| Compound | Space group | Method | Bulk modulus B$_0$ [GPa] | expt. |
|---|---|---|---|---|
| SrTh2H6 | P-3m1 | r2SCAN | 71 | - |
| Al$_4$Nb$_2$Y | I4/mmm | r2SCAN | 120 | - |
| CrSi2 | I4/mmm | r2SCAN | 215 | CrSi2 (P6222): bulk modulus 172 GPa (single crystal) |
| MnSi | Cmcm | r2SCAN | 76 | MnSi (P213): bulk modulus 164 GPa |
| InSe | I4/m | r2SCAN+rVV10 | 18 | InSe (γ, R3m): bulk modulus 24 GPa (single crystal, single-crystal XRD) |
| RuCs$_2$H$_8$ | C2/c | r2SCAN | 15 | - |
| Co3NiAlSi3 | P1 | r2SCAN | 222 | - |
| MgBH3 | Pnma | r2SCAN | 40 | - |
| MnRb$_4$Cl$_6$ | R$\bar{3}$c | r2SCAN+U+rVV10 | 20 | - |
| Sc4Mo2C3O3 | P-3m1 | r2SCAN | 224 | - |
| In$_2$YLa | Fm$\bar{3}$m | r2SCAN | 56 | - |
| Fe$_3$Mn$_2$ | Cmme | r2SCAN | 100 | Fe3Mn2 (alloy, Fm-3m): bulk modulus 123 GPa (293 K, ultrasonic pulse-echo overlap) |